Computed values

crystal, symmetry, theory, estimated energy of Ce³⁺'s 5d-4f emission [eV]
YAlBr6, C2/c, "an estimate of Ce³⁺'s light (PBEsol ΔSCF and a learned potential's force constants, scaled to measurement)", 3.38